| Compound | Space group | System | observed | Method | Remark | Result |
|---|---|---|---|---|---|---|
| Ti5Ga2C3 | R-3m | - | - | SOGGA | - | electronic DOS in a window of about ±0.4 eV centered on the Fermi energy 0.344 states/eV per atom |
| Hf5Se7Te3 | P3m1 | - | - | OFR2 | - | electronic DOS in a window of about ±0.4 eV centered on the Fermi energy 0.207 states/eV per atom |
| blue gold (AuIn2) | - | point defect Y_Au, 1 in 8 | - | MS0 | doubtful | electronic DOS in a window of about ±0.4 eV centered on the Fermi energy 0.334 states/eV per atom |
| Hf2TiTe6 | - | neutral Ti-on-Te antisite (next to 3 Hf) in a sheet, 27-atom cell | - | r2SCAN+SOC | - | electronic DOS in a window of about ±0.4 eV centered on the Fermi energy 0.589 states/eV per atom |
| tetragonal SrLaRh2N2 | #115 | - | - | r2SCAN | - | electronic DOS in a window of about ±0.4 eV centered on the Fermi energy 0.368 states/eV per atom |
| cubic Cu3AsS4 | #215 | point defect Te_Cu, 1 in 12 | - | LDA | - | electronic DOS in a window of about ±0.4 eV centered on the Fermi energy 0.421 states/eV per atom |
| RuCoAl2 | P4/mmm | - | - | PBEsol | - | electronic DOS in a window of about ±0.4 eV centered on the Fermi energy 0.709 states/eV per atom |
| tetragonal Mg4LaIr2 | #136 | - | - | LDA | - | electronic DOS in a window of about ±0.4 eV centered on the Fermi energy 0.413 states/eV per atom |
| orthorhombic SrHgSn | #36 | - | - | HSE06 | - | electronic DOS in a window of about ±0.4 eV centered on the Fermi energy 0.096 states/eV per atom |
| Pd2AgZn | P4/mmm | - | - | PBEsol | - | electronic DOS in a window of about ±0.4 eV centered on the Fermi energy 0.253 states/eV per atom |
| tetragonal Au5Ag | #123 | point defect V_Au[0] (site 3 of 3), 24-atom cell | - | LDA | - | electronic DOS in a window of about ±0.4 eV centered on the Fermi energy 0.308 states/eV per atom |
| Pt4Ni3Ga | C2/m | neutral Ni vacancy (next to 4 Ni and 8 Pt), 32-atom cell | - | PBEsol | - | electronic DOS in a window of about ±0.4 eV centered on the Fermi energy 1.143 states/eV per atom; electron spin polarization in an energy window around EF -28.75 %; net spin magnetisation per cell 8.852 μ_B; maximum local spin moment 0.716 μ_B |
| L10 CoPt | #123 | - | ordered moment 1.7 μB (for Co, on a powder) | LDA | - | electronic DOS in a window of about ±0.4 eV centered on the Fermi energy 1.306 states/eV per atom; electron spin polarization in an energy window around EF -37.01 %; maximum local spin moment 1.671 μ_B |
| LaAg2CdIn | P4/mmm | - | - | vdW-DF3-opt1 | - | electronic DOS in a window of about ±0.4 eV centered on the Fermi energy 0.692 states/eV per atom |
| cubic AgIn2 | #225 | - | - | r2SCAN+rVV10 | doubtful | electronic DOS in a window of about ±0.4 eV centered on the Fermi energy 0.331 states/eV per atom |
| orthorhombic Ca2Au3Al4Si2 | #65 | - | - | PBEsol | - | electronic DOS in a window of about ±0.4 eV centered on the Fermi energy 0.324 states/eV per atom |